Calculated properties

hexagonal PtTi₃C₂ (space group P6₃/mmc, #194), neutral native C interstitial, 48-atom supercell, elemental reference states by TM (remark: doubtful: it includes the strain energy of another functional's geometry) → defect formation energy 0.51 eV
Pt4SSe5Te2 (space group P1), neutral Se interstitial, 24-atom cell, from the pure elements by MS-PBEl (remark: doubtful: it includes the strain energy of another functional's geometry) → defect formation energy 1.92 eV
monoclinic barium molybdate (space group P2₁/m, #11) by PET-MAD-S 1.6 (machine-learned potential) → bulk modulus 40 GPa; vs observed: BaMoO4 (scheelite, I41/a): bulk modulus 56 GPa (high-pressure synchrotron powder X-ray diffraction)
tetragonal ordered TiTa₀.₅Nb₀.₅N₂(100) surface (space group I4/mmm, #139), film 10.8 angstroms in thickness by MACE-MPA-0 (machine-learned potential) → surface energy 1.11 J/m2
tetragonal W₂NbSi₆(110) surface (space group I4/mmm, #139), film 6.8 angstroms in thickness by GGA-PBEsol → density of states within about 0.2 eV of the Fermi level 0.685 states/eV per atom
monoclinic V₂CoS₄ (space group C2/m, #12) by PET-OMat-S (machine-learned potential) → energy of formation -0.82 eV/atom
orthorhombic Al₆Co₅Ru (space group Cmmm, #65) by mBEEF → density of states within about 0.4 eV of the Fermi level 0.251 states/eV per atom
hexagonal antiperovskite Ba₃NaN by GGA-PBEsol → density of states within about 0.4 eV of the Fermi level 0.807 states/eV per atom